Calculated properties

With r2SCAN+SOC, we obtain for the CsRb4Br5 (110) surface (I4/mmm, #139) (t_film = 3.5 Å) (remark: doubtful: it includes the strain energy of another functional's geometry) a surface energy of 0.12 J/m².
As measured, HGaO2 (Pnma) has a band gap of 4.9 eV (nanostructure, UV-vis absorption). With HSE12, we obtain for the α-HGaO2 (010) surface (t_film = 5.9 Å) a theoretical smallest direct gap of 5.301 eV.
With HSE06 hybrid DFT, we obtain for KInGe2O6 (C2/c, #15) a theoretical widest gap near the Fermi level of 4.356 eV and a theoretical gap between filled and empty levels of 4.356 eV.
With r2SCAN meta-GGA, we obtain for Pd substituting for Mo in β-MoB2 (R-3m) (7.14% Pd) a density of states within about 0.4 eV of the Fermi level of 0.250 states/eV per atom.
Calculations on the point defect Ge_Sn^0 (site 1 of 5) in Sn5Ge8C (Cm, #8) (42-atom cell, μi = μi(pure element)) with DFT-LDA (remark: doubtful: it includes the strain energy of another functional's geometry) yield a formation energy of 0.93 eV.
Calculations on the point defect V_Zn^0 (14-fold site) in Ru4Zn2SnGe (P4/mmm, #123) (calculated in a cell of 32 atoms) with BEEF-vdW yield a density of states within about 0.4 eV of the Fermi level of 1.021 states/eV per atom.
With HSE06 hybrid DFT, we obtain for CaY3 (P63/mmc, #194) (remark: doubtful: it includes the strain energy of another functional's geometry) a formation energy of 0.14 eV per atom.
With DFT (PBEsol), we obtain for the point defect V_Ga^0 (site 5 of 6) in In2Ga6AsSb7 (Cm, #8) (calculated in a cell of 48 atoms) (remark: doubtful: the moment doesn't fit the electron count, so bands are partly filled on this k-mesh) a theoretical gap between filled and empty levels of 0.000 eV.
Calculations on the Fe3Ni2 (100) surface (Pmna, #53) (t_film = 6.0 Å) with r2SCAN meta-GGA (remark: doubtful: it includes the strain energy of another functional's geometry) yield a surface energy of 2.30 J/m².
Calculations on the ε-FeSi-type nickel monosilicide (001) surface (t_film = 11.2 Å) with r2SCAN meta-GGA yield a density of states within about 0.2 eV of the Fermi level of 0.317 states/eV per atom.
Calculations on a 2D form of MgSnAt4 with HSE06 hybrid DFT yield an electron affinity of 3.34 eV.
In experiments on TiIrGe (Pnma), a = 6.267, b = 3.944, c = 7.362 Å (polycrystal, 295 K, powder XRD, on the paper's own axes). Calculations on TiIrGe (Pnma, #62) with r2SCAN meta-GGA yield a lattice constant a of 6.295 Å, a lattice constant b of 3.943 Å and a lattice constant c of 7.362 Å.
Calculations on BaMnAlIn2 (P4/mmm) with r2SCAN+rVV10 yield a theoretical band gap of 0.00 eV.
With TM, we obtain for Zn substituting for Ni in YNiIn2 (Cmcm) (1 in 8) (remark: doubtful: it includes the strain energy of another functional's geometry) a substitution energy of 0.41 eV.
With DFT-LDA, we obtain for In substituting for Ga (site 3 of 7) in Ga7P5Sb2 (Cm) (1 in 21) (remark: doubtful: it includes the strain energy of another functional's geometry) a substitution energy of 0.22 eV.
Calculations on SrAu4CuGa2 (R-3m, #166) with HSE06 hybrid DFT yield a theoretical band gap of 0.00 eV.
With MACE-MPA-0 (machine-learned potential), we obtain for Ti2VTa3Ge3 (Amm2) a shear modulus (Hill average) of 94.12 GPa, a Young's modulus (Hill average) of 242.5 GPa, a highest zone-centre vibration of the computed cell of 316.9 cm⁻¹, an energy of mixing from TiTaGe and VTaGe in the P-62m structure of 1.940 meV/atom, a Poisson's ratio (Hill average) of 0.288 and a longitudinal speed of sound in a polycrystal of 5.473 km/s.
Calculations on Ir substituting for V in LuVO4 (C2/c) (1 in 4) with DFT (PBEsol) yield a substitution energy of 7.86 eV.
With HSE06 hybrid DFT, we obtain for the point defect V_Nb^0 in K3TiNb2O9 (P-3m1, #164) (30-atom cell, μi = μi(pure element)) (remark: doubtful: it includes the strain energy of another functional's geometry) a formation energy of 17.86 eV.
Calculations on the Ag5Cu2 (11-20) surface (R-3m, #166) (t_film = 4.2 Å) with PET-OMat-S (machine-learned potential) yield a surface energy of 0.99 J/m².
Calculations on the (0001) surface of Ni3In (P63/mmc) (8.3 Å film) with r2SCAN meta-GGA (remark: doubtful) yield a net magnetic moment of 0.28 μB per atom.
Calculations on a 2D form of Li2HOCl (P4mm, #99) (2 layers thick) with HSE06+D3(BJ) yield a theoretical band gap of 1.20 eV.
With DFT (PBEsol), we obtain for Li substituting for Pd in PrPd2Si2 (I4/mmm) (25% Li) (remark: not the ground state; doubtful: the run may have ended in a false, metastable or unconverged electronic or spin state) a density of states within about 0.4 eV of the Fermi level of 1.581 states/eV per atom, a spin polarisation near the Fermi level of 66.52 % and a net spin moment of the cell of 3.993 μB.
With DFT (PBEsol), we obtain for the point defect Hf_Sr (next to 3 Mg and 9 Sr) in Sr5Mg (R32, #155) (substitution level 1/20) a substitution energy of 2.49 eV.